Calculated properties

crystal, space group, case, method, remark, result, observed
Ti3GeN4O2, P1, -, PBEsol, -, theoretical electronic band gap 2.2 eV, -
NaAlAsH, P63mc, at p = 6 GPa, r²SCAN, -, static dielectric constant κ 9, -
Sr2Fe3O5, Cmmm, on the lattice of Sr2Cu3O5, HSE06, doubtful: it relaxed to a cell whose proportions differ from the given one's by over 8%, maximum local spin moment 3.504 μB, -
ordered Mg0.75Zn0.25O, P4/nmm, -0.75% (001) biaxial strain, HSE06, -, theoretical electronic band gap 4.5 eV, -
ordered In2S2Te0.5Se0.5, Imm2, -, HSE06, -, theoretical electronic band gap 2.4 eV, -
Pd3Au, I4/mmm, -, HSE06, without LO-TO splitting, ω_max(Γ) 195 1/cm, -
Ir2NiAgAl4, Cmmm, -, MACE-MPA-0 (machine-learned potential), -, VRH shear modulus G 53.09 GPa; Young's modulus (Voigt–Reuss–Hill average) 144.1 GPa; Voigt-Reuss-Hill Poisson ratio ν_VRH 0.357; isotropic aggregate VP 4.915 km s⁻¹; transverse acoustic velocity vT in polycrystalline form 2.319 km s⁻¹; Debye temperature (elastic) 323.5 K, -
NaBiTi2O6, C2/m, -, HSE06, -, theoretical electronic band gap 4.1 eV, "NaBiTi2O6 (alloy, R3c): band gap 3.26 eV (diffuse reflectance)"
Mn2FeZn, P4/mmm, -, PBEsol, without LO-TO splitting, ω_max(Γ) 329 1/cm, -
Ba2IrO4, I4/mmm, +1% (110) biaxial strain, PBEsol, -, theoretical electronic band gap 0.0 eV, "Ba2IrO4 (I4/mmm): band gap 0.11 eV (film, 295 K, optical absorption edge)"
In2BiPO8, Immm, -, PBEsol, -, volume 12 Å3/atom, -
CsWBr6, R-3m, +1.5% biaxial strain in the (0001) plane, HSE06, -, volume 39 Å3/atom, -
Zn2Pb3Te5, I-4m2, on the lattice of Zn2Hg3Te5, PBEsol, -, lowest ω_opt(Γ) (< 0 if imaginary) -53.37 1/cm, -
ordered AuPSe1.5S0.5, P1, -, r²SCAN, -, N(E) within ~0.2 eV of EF 0.094 states/eV per atom, -
TeSe3O8, C2, -, PBEsol, -, compression modulus 30 GPa, -
GeAs2Te4, R-3m, -, rVV10, -, volume 29 Å3/atom, -
D03 Fe3Si, -, "-3.6% [110] uniaxial strain, lateral dimensions fixed", r²SCAN, -, mean nearest-neighbor separation 2.375 Å; shortest bond length from Fe to its first coordination sphere 2.373 Å; longest Fe–X distance (X = first-shell neighbor) 2.441 Å, -
Lu3CuO6, P-1, -, LDA, doubtful: it includes the strain energy of another functional's geometry, formation energy from the elements -3.1 eV per atom, -
NbIrZn, P-6m2, -, HSE06, -, formation energy from the elements -0.4 eV per atom, -
ordered Cd0.2Zn0.8Se0.8Te0.2, R3m, -, Stillinger-Weber (force field), without LO-TO splitting, ω_max(Γ) 326 1/cm, -
BaOsRuO6, P312, -, r²SCAN, doubtful, lowest ω_opt(Γ) (< 0 if imaginary) 89.69 1/cm, -
SnGe2C, R3m, +2% (0001) biaxial strain, HSE06, -, theoretical electronic band gap 0.0 eV, -
ordered Ca2SnSe0.5S3.5, Pm, -, SevenNet-0 (machine-learned potential), -, formation energy from the elements -1.4 eV per atom, -
ZnSiO3 ilmenite, -, uniaxial [1-100] strain of -2.25%, rigid-ion Morse (force field), -, lowest ω_opt(Γ) (< 0 if imaginary) 154.6 1/cm, -
Nb3TiC2Sn2, P3m1, -, PET-OMAD-S (machine-learned potential), -, volume 15 Å3/atom, -
HfNbVN3, P312, -, HSE06, -, theoretical electronic band gap 0.0 eV, -
ZrTaIr6, P4/mmm, -, r2SCAN+SOC, -, N(E) within ~0.2 eV of EF 0.482 states/eV per atom, -
rocksalt InP, Fm-3m, +0.5% (110) biaxial strain, HSE06, -, N(E) within ~0.2 eV of EF 0.445 states/eV per atom; average Fermi velocity 7.673 10⁵ m/s; strain energy per atom 0.367 meV per atom; average in-plane stress (tensile positive) 0.678 GPa, -
CaCdYZn, P4mm, -, r²SCAN, -, N(E) within ~0.2 eV of EF 0.632 states/eV per atom; average Fermi velocity 4.799 10⁵ m/s; Drude plasma energy ħω_p averaged over directions 4.449 eV; in-plane Drude plasma frequency 4.924 eV; Drude plasma energy ħω_p along the c axis 3.299 eV; direction-averaged resistivity scaling figure of merit (ρ0λ) 14.20 10⁻¹⁶ Ω m², -
delta′-NbN, P63/mmc, -, WC, -, theoretical electronic band gap 0.0 eV, "NbN (Fm-3m): band gap 0 eV (a metal, no gap)"
ScNiRh2B2, Cccm, -, PET-OMat-S (machine-learned potential), -, VRH shear modulus G 105.0 GPa; Young's modulus (Voigt–Reuss–Hill average) 269.8 GPa; ω_max(Γ) of the simulation cell 735.7 1/cm; Voigt-Reuss-Hill Poisson ratio ν_VRH 0.285; isotropic aggregate VP 6.776 km s⁻¹; transverse acoustic velocity vT in polycrystalline form 3.716 km s⁻¹, -
Ti3O, R-3c, -, LDA, -, volume 13 Å3/atom, Ti3O (P-31c): volume 13.72 Å³/atom (diffraction)